First-principles data

At the r2SCAN level, C₇Si [P3m1] shows a calculated band gap of 1.24 eV. According to PBE, GaAl3O6 [Cm] has a lattice constant a of 12.10 Å, a lattice constant b of 2.984 Å and a lattice constant c of 5.722 Å. According to LDA, the (112̄0) face of vanadium nickel fluoride VNiF [R3m] (6.6-Å-thick slab) has a work function of 4.27 eV. At the PBE+D3(BJ) level, the (010) surface of InAl4P3As2 [Cm] (4.0 Å film) (remark: doubtful: it includes the strain energy of another functional's geometry) shows a surface energy of 0.80 J/m². At the PBEsol level, TlAlPAs [P3m1] shows a formation energy of -0.11 eV per atom. According to HSE06@PBE, an ultrathin sheet of hafnium zirconium tin sulfide HfZrSn₂S₈ [Pm] (1 layer thick) has an ionization energy of 7.18 eV. At the PW91 level, the (100) surface of CuAs2 [Pnnm] (7.1 Å film) shows a density of states within about 0.2 eV of the Fermi level of 0.352 states/eV per atom. According to HSE06, the (112̄0) face of Hg₂SeTe [P3m1] (11.2-Å-thick slab) has an electron affinity of 4.40 eV. According to PET-OMAD-S (machine-learned potential), orthorhombic PtSi [Pnma] has a volume of 14.9 Å³ per atom. In experiments on it, the volume is 14.95 Å³/atom (diffraction). According to PBEsol, HfMoN2 [P-6m2] has a lattice constant a of 2.927 Å, a lattice constant c of 5.769 Å, a density of 11.73 g/cm³, a mean distance to the nearest neighbour of 2.189 Å and a shortest distance between two atoms of 2.155 Å. At the PBEsol level, the (11-20) surface of GaBSb2 [P3m1] (6.0 Å film) shows a surface energy of 0.39 J/m². At the r2SCAN level, Ga₂Al₂Se₃S₃ [Cm] (remark: doubtful: it includes the strain energy of another functional's geometry) shows a formation energy of -0.84 eV per atom. At the LDA level, S substituting for N (next to 3 Al and 3 Sc) in ScInAlN3 [P3m1] (1 in 12) shows a substitution energy of 2.49 eV. According to rev-vdW-DF2, an ultrathin sheet of Fe₂AsI [P4mm] (layer count 3) has a calculated band gap of 0.00 eV. At the WC level, the (001) face of Fe₄Co intermetallic [I4/mmm] (21.1-Å-thick slab) shows a magnetic moment of 2.34 μB per atom. At the PBE level, the (001) face of sodium tin sulfide Na₄SnS₄ [P4̄2₁c] (7.0-Å-thick slab) shows an ionization energy of 5.89 eV. At the r2SCAN level, the (100) face of gallium aluminum phosphide GaAl₄P₅ [I4̄m2] (7.8-Å-thick slab) shows an ionization energy of 5.96 eV. According to LAK, ZrTi3N4 [Pm-3m] has a density of states within about 0.4 eV of the Fermi level of 0.399 states/eV per atom. According to HSE06@PBE, the (001) surface of MgO [Fm-3m] (8.4 Å film) has an electron affinity of 1.35 eV. As measured, MgO (Fm-3m) has an electron affinity of 1.2 eV. According to r2SCAN, shandite-type Co₃Pb₂S₂ [R3̄m] has a lattice constant a of 5.524 Å and a lattice constant c of 13.82 Å. At the MACE-MPA-0 (machine-learned potential) level, AuCuSn₂ intermetallic [Imm2] (remark: without LO-TO splitting) shows a highest zone-center phonon of 190 cm⁻¹. According to Stillinger-Weber (force field), Cd8Zn4SeS7Te4 [P1] has a bulk modulus of 61 GPa. At the AM05 level, a neutral Zn vacancy (site 2 of 2) in cadmium mercury zinc telluride CdHg₃Zn₂Te₆ [P3m1] (36-atom cell, chemical potentials of the pure elements) (remark: doubtful: it includes the strain energy of another functional's geometry) shows a formation energy of 1.62 eV. At the r2SCAN level, a neutral In vacancy (site 2 of 4) in In₄Ga₃P₆As [Cm] (28-atom supercell) shows a mean outward shift of the defect site's first shell of neighbours of -0.155 Å and a largest shift of a host atom of 0.194 Å.